C₇H₁₆F₃NO₃S (space group P-1) / r2SCAN+D3(BJ) (remark: doubtful: the cell isn't fully relaxed) / mean atomic volume 9.4 Å3/atom [observed: volume = 10.01 Å³/atom (173 K, diffraction)]
NbMn₂Fe (space group P4/mmm) / r2SCAN (remark: doubtful: it relaxed to a cell whose proportions differ from the given one's by over 8%) / mean atomic volume 14.3 Å3/atom
LaPt₃ (space group Pm-3m) / r2SCAN / compression modulus 157 GPa
double perovskite NaBa₂O₆I / LDA / theoretical band gap Eg 1.69 eV
Y2Ga2Se (space group R-3m), -1.5% biaxial strain in the (0001) plane / MGGAC / mean density of states in a window of roughly ±0.2 eV centred on EF 0.189 states/eV per atom
Sr₂CaNP (space group Imma) / LDA / theoretical band gap Eg 0.45 eV
Co₄PtPd₂Ni₃ (space group P4mm) / LDA / mean density of states in a window of roughly ±0.2 eV centred on EF 1.375 states/eV per atom / spin polarization near the Fermi level -68.58 % / largest single-site spin moment (m_max) 1.755 μB
SnSi4C5 (space group P3m1) / AFQMC / cohesion energy 6.045 eV/atom